With PET-OMat-S (machine-learned potential), we obtain for tetragonal GeNdPt$_2$Si [I4mm, tetragonal] a volume of 18.7 Å³ per atom.
Calculations on orthorhombic Mo-Pd compound Mo$_5$Pd [Cmmm, orthorhombic] with rVV10 yield a density of states within about 0.2 eV of the Fermi level of 0.930 states/eV per atom.
With HSE06 hybrid DFT, we obtain for tetragonal Ta-Pd-Al-In compound Ta$_2$Pd$_2$AlIn [P$\bar{4}$m2, tetragonal] a volume of 18.8 Å³ per atom.
Calculations on In2NAs [R3m] (on the lattice of In2NSb) with MS2 yield a density of states within about 0.2 eV of the Fermi level of 0.244 states/eV per atom.
With r²SCAN+rVV10, we obtain for hexagonal hafnium cobalt germanide (HfCo$_6$Ge$_6$) [P6/mmm, hexagonal] a calculated band gap of 0.00 eV.
With DFT (PBEsol), we obtain for orthorhombic calcium magnesium titanium oxide (CaMgTi$_4$O$_{10}$) [Amm2, orthorhombic] (remark: doubtful) a mean electron mass of 1.24 electron masses.
Calculations on hexagonal Mg-Zn-In-Ga compound Mg$_{12}$Zn$_2$In$_3$Ga [P$\bar{6}$, hexagonal] (+1% biaxial strain parallel to (10$\bar{1}$0)) with PET-OMat-S (machine-learned potential) yield an energy relative to the unstrained cell of 0.999 meV/atom and a mean in-plane stress, positive in tension of 0.747 GPa.
Calculations on monoclinic C$_{20}$H$_{12}$As$_4$S$_4$ [C2/c, monoclinic] with DD-RSH-CAM yield a calculated smallest direct gap of 2.073 eV.
Calculations on monoclinic Al$_2$Cd$_2$F$_2$GeO$_8$Si [C2, monoclinic] (-1.6% axial strain in the [010] direction) with DSH yield a calculated smallest direct gap of 6.305 eV.
With r2SCAN meta-GGA, we obtain for monoclinic Cs$_2$MgSe$_3$SiTe [Cm, monoclinic] a hole mass (harmonic mean over directions) of 0.696 m_e and a median energy of the optical transitions of 6.226 eV.
With MACE-MPA-0 (machine-learned potential), we obtain for monoclinic iridium cobalt nickel germanide (IrCo$_2$NiGe$_4$) [Pm, monoclinic] (remark: without LO-TO splitting) a top optical phonon of 255 cm⁻¹.
Calculations on monoclinic AlGe$_2$O$_7$Sc [C2, monoclinic] with r2SCAN meta-GGA yield a calculated band gap of 4.65 eV.
Experiment gives unstrained In6S7 (P21/m) a band gap of 0.64 eV (single crystal, electrical conductivity and Hall coefficient against temperature). Calculations on In6S7 [P21/m] (+0.75% biaxial strain in the (001) plane) with HSE06 hybrid DFT yield a calculated band gap of 0.87 eV.
With DFT-LDA, we obtain for tetragonal vanadium tantalum silicide (VTaSi) [I4/mmm, tetragonal] (remark: doubtful: it includes the strain energy of another functional's geometry) an energy of formation of -0.20 eV per atom.
With DFT-LDA, we obtain for cubic La-Hg-Cd compound LaHg$_2$Cd [Fm$\bar{3}$m, cubic] a volume of 23.7 Å³ per atom.
Calculations on tetragonal barium silver copper germanide (Ba$_2$Ag$_4$CuGe$_3$) [P$\bar{4}$m2, tetragonal] with vdW-DF2 (remark: doubtful) yield a density of states within about 0.2 eV of the Fermi level of 0.522 states/eV per atom.
Calculations on monoclinic yttrium lead germanide (Y$_4$Pb$_5$Ge) [C2/m, monoclinic] with r2SCAN meta-GGA yield a calculated band gap of 0.00 eV.
Calculations on cubic Pd-In compound Pd$_3$In [Fm$\bar{3}$m, cubic] with DFT-LDA yield a density of states within about 0.2 eV of the Fermi level of 0.384 states/eV per atom and a mean Fermi velocity of 6.925 10⁵ m/s.
With AM05, we obtain for orthorhombic Pd-Fe-Co compound PdFeCo$_6$ [Cmmm, orthorhombic] a density of states within about 0.2 eV of the Fermi level of 1.056 states/eV per atom, a spin polarisation near the Fermi level of -70.60 % and a largest spin moment on one atom of 2.635 μB.
Calculations on tetragonal Ru-Cu compound Ru$_4$Cu [I4/m, tetragonal] with DFT (PBEsol) yield a volume of 13.1 Å³ per atom.
Experimentally, ZnTe (F-43m) has a volume of 28.22 Å³/atom (diffraction). Calculations on cubic ZnTe (zinc telluride) [F$\bar{4}$3m, cubic] with DFT-LDA yield a volume of 27.1 Å³ per atom.
With DFT-LDA, we obtain for triclinic C$_{14}$H$_{14}$N$_4$O$_6$ [P$\bar{1}$, triclinic] (at p = 1 GPa) a mean electron mass of 3.81 electron masses.
With DFT (PBEsol), we obtain for rhombohedral Ba-Ir-Cu compound BaIrCu$_2$ [R$\bar{3}$m, rhombohedral] a calculated band gap of 0.00 eV.
Calculations on monoclinic zirconium cobalt palladium silicide (Zr$_2$CoPdSi$_2$) [C2/m, monoclinic] with HSE06 hybrid DFT yield a bulk modulus of 181 GPa.
Calculations on tetragonal GeMn$_4$SiTa$_2$ [P4/mmm, tetragonal] with DFT (PBEsol) yield a density of 11.20 g/cm³, a mean distance to the nearest neighbour of 2.521 Å, a lattice constant a of 4.240 Å, a lattice constant c of 5.628 Å and a mean distance from the Ta site to its 14 nearest neighbours of 2.741 Å.
With HSE06 hybrid DFT, we obtain for monoclinic K$_4$Pt$_2$SeTe$_3$ [Cm, monoclinic] (+0.8% biaxial strain parallel to (100)) a calculated band gap of 1.57 eV.
With AM05+SOC, we obtain for orthorhombic CuSiO$_3$ (copper metasilicate) [Pmma, orthorhombic] (remark: not the ground state) a largest spin moment on one atom of 0.626 μB and a largest orbital moment on one atom, in size of 0.069 μB.
With r2SCAN meta-GGA, we obtain for Li2HgGeS3Se [Cm] a volume of 22.2 Å³ per atom.
With DFT (PBEsol), we obtain for orthorhombic HgS$_2$TeZn$_2$ [Imm2, orthorhombic] a lowest optical phonon at the zone centre (negative if imaginary) of 34.29 cm⁻¹.
Experimentally, MnF3 (triclinic, distorted rhombohedral, P-1) has a density of 3.66 g/cm³ (powder, X-ray diffraction). With DFT (PBEsol), we obtain for cubic MnF$_3$ (manganese(III) fluoride) [Pm$\bar{3}$m, cubic] (NSP calculation) a lattice constant a of 3.717 Å, a density of 3.619 g/cm³ and a mean distance to the nearest neighbour of 1.859 Å.
Calculations on Pb2FeTaO6 [P4/mmm] with LDA+U (remark: not the ground state) yield a net moment of 0.50 μB per atom.
With DFT (PBEsol), we obtain for monoclinic NOY$_8$ [C2, monoclinic] ((010) in-plane biaxial strain of +3%, no out-of-plane cell relaxation) a density of states within about 0.2 eV of the Fermi level of 1.359 states/eV per atom, an energy relative to the unstrained cell of 14.57 meV/atom and a mean in-plane stress, positive in tension of 2.644 GPa.